Formula  Symmetry  System  Theory  Remark  Result  experiment
tetragonal strontium titanate  No. 140  -  DFT (PBEsol)  -  theoretical energy gap 1.97 eV  band gap = 3.26 eV (perovskite, single crystal, 3 K, optical absorption)
trigonal LaBiS3  No. 156  -  LAK  -  theoretical Eg^dir 2.224 eV  -
(10-10)-oriented hexagonal iron telluride surface  No. 194  14.3 Å slab  CHGNet 0.3.0 (machine-learned potential)  -  surface energy γ 0.33 J m-2  -
(010)-oriented monoclinic Sn2PbSi surface  No. 11  6.7 Å slab  DFT (PBEsol)  -  E_vac − EF 4.48 eV  -
(001)-oriented rock salt yttrium nitride surface  -  22.1 Å slab  DFT (PBE)  -  theoretical energy gap 0.17 eV  bulk YN (Fm-3m): band gap = 1.5 eV
(11-20)-oriented rhombohedral InBP2 surface  No. 160  3.6 Å slab  DFT (PBE)  -  conduction band minimum below the vacuum level 4.28 eV  -
rhombohedral ordered KCl0.5Br0.5  No. 166  -  DFT (PBE)  -  mean atomic volume 34.6 Å3/atom  -
(010)-oriented monoclinic Pb2SnS2Se surface  No. 8  6.4 Å slab  PBE0@PBE  -  ionization energy 5.11 eV  -
Ta4WC5  R-3m  O substituting for C (site 2 of 3), 1 in 20  r2SCAN meta-GGA  doubtful: it includes the strain energy of another functional's geometry  energy of substitution -2.15 eV  -
(0001)-oriented hexagonal TaSi surface  No. 194  14.8 Å slab  DFT (PBE)  doubtful  density of states within about 0.2 eV of the Fermi energy 0.614 states/eV per atom  -
(110)-oriented β-yttrium disilicate surface  No. 12  16.3 Å slab  DFT (PBEsol)  doubtful: it includes the strain energy of another functional's geometry  surface energy γ 1.05 J m-2  -
tetragonal potassium niobate  -  neutral V_K, 30-site supercell  r2SCAN+D3(BJ)  -  net spin magnetic moment per cell 1 μB; max. atomic spin moment ms 0.114 μB  -
orthorhombic RuIr3O8  No. 65  Nb_Ir (site 1 of 2), substituted fraction x = 1/6  DFT (PBE)  -  density of states within about 0.4 eV of the Fermi energy 0.462 states/eV per atom  -
Ti3WC2  Ima2  -  r2SCAN meta-GGA  -  density of states within about 0.4 eV of the Fermi energy 0.619 states/eV per atom  -
monoclinic ordered NiGe0.125Si0.875  No. 6  -  DFT (PBE)  -  density of states within about 0.4 eV of the Fermi energy 0.291 states/eV per atom  -
(11-20)-oriented rhombohedral ordered Mg0.5Zn0.5O surface  No. 160  9.8 Å slab  r2SCAN meta-GGA  -  conduction band minimum below the vacuum level 3.48 eV  -